Simulation summary

DFT-HSE06 gives LiCa2AlSe4 (I-4, #82) a conduction-band effective mass of 0.31 mₑ. DFT (LDA) predicts that SrCo2GeP (Fmm2, #42) (I4mm ordering) has a DOS within ~0.4 eV of EF of 0.653 states/eV per atom. DFT-HSE06 predicts that V5W3Pd4 (Imm2, #44) (remark: doubtful: it includes the strain energy of another functional's geometry) has an energy relative to the I4mm ordering with 50% unlike pairs of -78.90 meV per atom. DFT-r2SCAN predicts that W2Mo2P5As3 (Cm) has an a of 15.31 Å, a unit-cell parameter b of 3.215 Å, a c of 10.22 Å, a density ρ of 8.315 g/cm3, a mean nearest-neighbour distance of 2.331 Å and a lattice angle β of the conventional cell of 131.8 deg. Measurements on Y2C (R-3m) find a = 3.616, c = 17.965 Å. DFT-r2SCAN gives Y2C electride an a of 3.620 Å, a c of 18.36 Å, a density ρ of 4.537 g/cm3, a mean nearest-neighbour distance of 2.487 Å, a d_min(Y–first shell) of 2.487 Å and a d_max from Y to its first coordination shell of 2.487 Å. rMS-RPBEl predicts that YSc4AlN6 (P3m1, #156) has a hole conductivity effective mass (directional harmonic mean) of 0.405 mₑ. DFT-HSE06 gives SrPb2SnTe3S (Pm, #6) (uniaxially strained by +1% along [100]) a d_max from S to its first coordination shell of 3.126 Å and a mean ε_trans of -0.314 %. PET-OMat-S (machine-learned potential) gives Zr8Fe2InGa5 (I4/mmm, #139) (remark: doubtful: it relaxed to a cell whose proportions differ from the given one's by over 8%) a shear modulus (VRH average) of 30.93 GPa, a Young's modulus (Voigt–Reuss–Hill average) of 84.25 GPa, a C11 of 135.6 GPa, a C12 of 69.92 GPa, a C13 of 92.79 GPa and a C33 of 141.8 GPa.